Computed values

At the DFT (LDA) level, ScGaPAs (space group R3m) shows a c44 of 0.23 GPa.
At the LDA+SOC level, AuCd-type PtMo shows a D(E) averaged from about 0.2 eV below to about 0.2 eV above EF of 0.742 states/eV per atom and a ⟨vF⟩ of 3.532 10⁵ m/s.
Experimentally, BN (F-43m) has a shear modulus of 405 GPa (cubic (c-BN)), a Young's modulus of 850 GPa (cubic, polycrystal, bulk, 100 nm indent depth, nanoindentation), a C11 of 820 GPa (cubic, 298 K), a C12 of 190 GPa and a C44 of 480 GPa. At the DFT (PBEsol) level, cubic boron nitride (space group F-43m, No. 216) shows an orientationally averaged effective hole mass (harmonic average) of 0.518 mₑ, a G_VRH of 388.5 GPa, a modulus of elasticity (Hill average) of 873.3 GPa, a c11 of 792.8 GPa, a c12 of 184.2 GPa and a c44 of 457.4 GPa.
At the DFT (PBEsol) level, scheelite-type NaO4I shows a bulk modulus of 31 GPa.
At the DFT (LDA) level, trigonal GaBaGeH (space group P3m1, No. 156) (remark: doubtful: the gap is so narrow that the bands may be crossed or inverted) shows a theoretical Eg^dir of 0.174 eV.
According to DFT (PBEsol), ScAlN2 (space group P4/mmm) has an orientationally averaged effective hole mass (harmonic average) of 0.270 mₑ, a G_VRH of 178.1 GPa, a modulus of elasticity (Hill average) of 423.5 GPa, a c11 of 488.0 GPa and a c12 of 64.12 GPa.
According to DFT (r2SCAN), rhombohedral NaNCO (space group R3m, No. 160) (-1.5% biaxial strain parallel to (0001)) has an orientationally averaged effective hole mass (harmonic average) of 2.237 mₑ, a strain energy Es of 1.150 meV per atom and an average in-plane stress (tensile positive) of -0.696 GPa.
According to DFT (r2SCAN), tetragonal AlBP2 (space group P-4m2, No. 115) (at p = 15 GPa) has a me* of 0.43 mₑ.
At the SCAN level, rocksalt hafnium(III) nitride shows a D(E) averaged from about 0.4 eV below to about 0.4 eV above EF of 0.293 states/eV per atom.
At the PET-OMAD-S (machine-learned potential) level, Al2AsP (space group R-3m) shows a bulk modulus of 92 GPa.
At the GLLB-SC level, rhombohedral calcium carbodiimide (space group R-3m, No. 166) shows a theoretical Eg^dir of 7.362 eV.
According to DFT (PBEsol), MoSi2-type Ti2Pd (space group I4/mmm) (+1.5% biaxial strain in the (001) plane, other dimensions held) (remark: without LO-TO splitting) has a maximum zone-center phonon frequency (no LO-TO splitting) of 303 cm⁻¹.